Calculated properties

MnNbCo₄ (space group F-43m), superlattice with 1/1 periodicity by r²SCAN -> theoretical density 8.582 g/cm³, average nearest-neighbor distance 2.487 Å, a-axis lattice constant 6.671 Å, average nearest-neighbor distance around Nb (CN = 16) 2.797 Å, average nearest-neighbor distance around Mn (CN = 16) 2.796 Å
ScCu2Ag3 (space group Imm2) by PBEsol -> N(E) within ~0.4 eV of EF 0.539 states/eV per atom
CrFeCoRu (space group I-4m2), superlattice with 3/3 periodicity by r²SCAN (remark: doubtful) -> mean atomic volume 12.6 Å³/atom
TiPt₂S₆ (space group R-3) by HSE06+D3 -> calculated energy gap 1.85 eV
HfPb₂ (space group Cmcm) by LAK -> N(E) within ~0.4 eV of EF 0.405 states/eV per atom
MgSnSb2 (space group I-42d) by SevenNet-0 (machine-learned potential) -> mean atomic volume 35.9 Å³/atom
germanium monophosphide, two-dimensional structure by r²SCAN -> EA 4.42 eV
Mg₂YGe₂ (space group I4/mmm) by r²SCAN -> mean atomic volume 20.9 Å³/atom
Ir₂PtNi (space group I-4m2) by PET-OMat-S (machine-learned potential) -> bulk modulus B0 271 GPa
PtSiGe (space group P4/nmm), 1 + 1 superlattice by OFR2 -> calculated energy gap 0.00 eV
Ta4Al3Si3 (space group P2/m), 1 + 1 superlattice by r²SCAN -> mean atomic volume 15.5 Å³/atom
La2Co2Si3Ge3 (space group Pmn21), 2 + 2 superlattice by r²SCAN -> theoretical density 6.571 g/cm³, average nearest-neighbor distance 2.455 Å, a-axis lattice constant 4.251 Å, lattice constant b 8.525 Å, unit cell dimension c 9.733 Å, mean nearest-neighbour (NN) separation for silicon 2.285 Å
ordered AgAl₀.₅Ga₀.₅S₂ (space group P3m1), superlattice with 1/1 periodicity by PBEsol -> bulk modulus B0 87 GPa
ordered TiIrSi₀.₅Ge₀.₅ (space group Pmn2₁) by HSE06 -> N(E) within ~0.4 eV of EF 0.502 states/eV per atom
PbAt₂, two-dimensional structure, bilayer, one layer rotated by 180°, At directly above At by TPSS -> calculated min. direct gap 2.217 eV
NbCd₃ (space group Pm-3m) by PBEsol+DMFT -> calculated energy gap 0.00 eV
zirconium digermanide (space group Cmcm) by PET-MAD-S 1.6 (machine-learned potential) -> formation enthalpy -0.63 eV per atom
NbWC₂ (space group Pmc2₁), superlattice with 4/4 periodicity by r²SCAN -> average nearest-neighbor distance around Nb (CN = 6) 2.261 Å
Ba2PtCuBiSb (space group P-6m2), 1 + 1 superlattice by r²SCAN -> mean atomic volume 30.4 Å³/atom
ordered MgAgAs₀.₅P₀.₅ (space group P4/nmm), superlattice with 4/4 periodicity by HSE06 -> mean atomic volume 18.4 Å³/atom
AlGaTe3 (space group Pmm2), 2 + 2 superlattice by PBE0 -> absorption edge at α = 10 μm⁻¹ 3.682 eV, reflectance at 589 nm 19.73 %, refractive index n (λ = 589 nm) 2.598, 589 nm extinction coefficient 0.000, refractive index n (λ = 193 nm) 2.449, 193 nm extinction coefficient 2.140
TlSb₂ (space group P6/mmm) by r²SCAN -> mean atomic volume 29.0 Å³/atom
ZrTiIr (space group Imma) by PET-OMat-S (machine-learned potential) -> formation enthalpy -0.77 eV per atom
BaSrCaIn₂Sb₄ (space group Cm), superlattice with 1/1 periodicity by r²SCAN -> N(E) within ~0.4 eV of EF 0.203 states/eV per atom
MgCdScN (space group P2/m), 3 + 3 superlattice by PET-MAD-S 1.6 (machine-learned potential) -> mean atomic volume 17.8 Å³/atom
ordered Zr₀.₅Ti₀.₅SeS (space group Cm), superlattice with 1/1 periodicity by MN15-L -> calculated energy gap 0.42 eV
LaFeAl₃ (space group Pm-3m) by N12 -> calculated energy gap 0.00 eV
IrGe (space group Pnma) by optB86b-vdW -> N(E) within ~0.4 eV of EF 0.528 states/eV per atom
germanium oxide (space group I4₁/amd) by MACE-MPA-0 (machine-learned potential) -> mean atomic volume 10.8 Å³/atom; vs experiment: GeO2 (P42/mnm): volume 9.26 Å³/atom (diffraction)
NdYGa₄Sb₂ (space group P4/mmm), superlattice with 2/2 periodicity by SevenNet-l3i5 (machine-learned potential) -> formation enthalpy -0.51 eV per atom
TiNi₂Ge₂ (space group I4/mmm) by r²SCAN -> theoretical density 7.428 g/cm³, average nearest-neighbor distance 2.411 Å, a-axis lattice constant 3.680 Å, unit cell dimension c 10.25 Å, average nearest-neighbor distance around Ge (CN = 5) 2.313 Å
MoCoNi₂ (space group P4/mmm) by PBEsol -> calculated energy gap 0.00 eV